Computed values

HfNb2Zr3C3N3 in P31m was studied in PBE, where its density of states within about 0.4 eV of the Fermi level equals 0.252 states/eV per atom. Ag replacing Cu in NiCuAl2 in No. 123 (25% Ag doping) was studied in PBEsol, where its density of states within about 0.4 eV of the Fermi level equals 0.245 states/eV per atom. Cu substituting for Au in CoAuSi2 in Pmn21 (12.5% Cu) was studied in LDA, where its density of states within about 0.4 eV of the Fermi level equals 0.368 states/eV per atom. Within LDA, LiZn3 in P63/mmc is found to have a density of states within about 0.4 eV of the Fermi level of 0.218 states/eV per atom. Within revPBE, Pt3Rh in No. 221 (remark: doubtful: the average over energy may be far from the value at the Fermi level itself, and can even change the other way) is found to have a density of states within about 0.4 eV of the Fermi level of 1.574 states/eV per atom. A neutral B interstitial in TaB in No. 63 (28-atom host supercell) was studied in r²SCAN, where its density of states within about 0.4 eV of the Fermi level equals 0.217 states/eV per atom. Si replacing Ge (site 1 of 2) in LiGe in No. 141 (16.7% Si doping) was studied in r²SCAN, where its density of states within about 0.4 eV of the Fermi level equals 0.202 states/eV per atom. CsCl-type TiRu was studied in revTPSS, where its density of states within about 0.4 eV of the Fermi level equals 0.283 states/eV per atom. Sc replacing Nb (site 2 of 3) in HfNb3Al2C2 in No. 156 (substitution level 1/12) was studied in LAK, where its density of states within about 0.4 eV of the Fermi level equals 0.309 states/eV per atom. Ni3Fe in No. 123 (biaxially strained by +2.4% in the (001) plane) was studied in LDA, where its density of states within about 0.4 eV of the Fermi level equals 0.829 states/eV per atom, its spin polarisation near the Fermi level equals -59.85 % and its largest spin moment on one atom equals 3.012 μB. In the lab, unstrained Fe0.25Ni0.75 (Pm-3m) shows an ordered moment of 3.1 μB (single crystal, for Fe, 300 K, atomically ordered, neutron scattering). A neutral Hf vacancy defect in Hf3Ru3BiAs2 in No. 143 (27-atom host supercell) was studied in PBEsol, where its density of states within about 0.4 eV of the Fermi level equals 0.432 states/eV per atom. TaNbW2Se3S5 in No. 6 was studied in rev-vdW-DF2, where its density of states within about 0.4 eV of the Fermi level equals 0.350 states/eV per atom. NbO in No. 221 was studied in PBEsol, where its density of states within about 0.4 eV of the Fermi level equals 0.392 states/eV per atom. Zn3Sb2P4 in No. 215 was studied in RPBE, where its density of states within about 0.4 eV of the Fermi level equals 0.215 states/eV per atom. phi-AgIn2 in I4/mcm was studied in LAK (remark: doubtful), where its density of states within about 0.4 eV of the Fermi level equals 0.417 states/eV per atom. IrNiSi2 in No. 25 was studied in PBEsol, where its density of states within about 0.4 eV of the Fermi level equals 0.312 states/eV per atom. Within PBEsol, a neutral Co vacancy in FeCoNi in I4mm (27-atom cell) is found to have a density of states within about 0.4 eV of the Fermi level of 1.077 states/eV per atom, a spin polarisation near the Fermi level of -48.16 %, a net spin moment of the cell of 41.65 μB and a largest spin moment on one atom of 2.559 μB. Within r2SCAN+rVV10, W replacing Zr (site 2 of 2) in HfZr2TiN4 in No. 10 (substitution level 1/8) is found to have a density of states within about 0.4 eV of the Fermi level of 0.347 states/eV per atom. tetragonal perovskite SrRuO3 in No. 140 was studied in PBE, where its density of states within about 0.4 eV of the Fermi level equals 0.503 states/eV per atom, its spin polarisation near the Fermi level equals -27.97 % and its largest spin moment on one atom equals 1.316 μB. In the lab, SrRuO3 (Pnma) shows an ordered moment of 1.4 μB (for Ru, neutron powder diffraction). RuSi2 in No. 225 was studied in PBE, where its density of states within about 0.4 eV of the Fermi level equals 0.650 states/eV per atom. Ag replacing Fe in CdI2-type FeI2 (25% Ag doping) was studied in rev-vdW-DF2, where its density of states within about 0.4 eV of the Fermi level equals 1.042 states/eV per atom, its spin polarisation near the Fermi level equals -55.60 %, its net spin moment of the cell equals 12.85 μB and its largest spin moment on one atom equals 3.436 μB. Within r²SCAN, ordered Hf0.5Ti0.5N in No. 123 is found to have a density of states within about 0.4 eV of the Fermi level of 0.370 states/eV per atom. Within r2SCAN+rVV10, O replacing N (site 2 of 3) in ordered Hf0.6Zr0.4N in No. 12 (substitution level 1/15) is found to have a density of states within about 0.4 eV of the Fermi level of 0.306 states/eV per atom. A neutral Ti-on-Ta antisite in TiTaC2 in No. 166 (28-atom host supercell) was studied in PBEsol, where its density of states within about 0.4 eV of the Fermi level equals 0.282 states/eV per atom.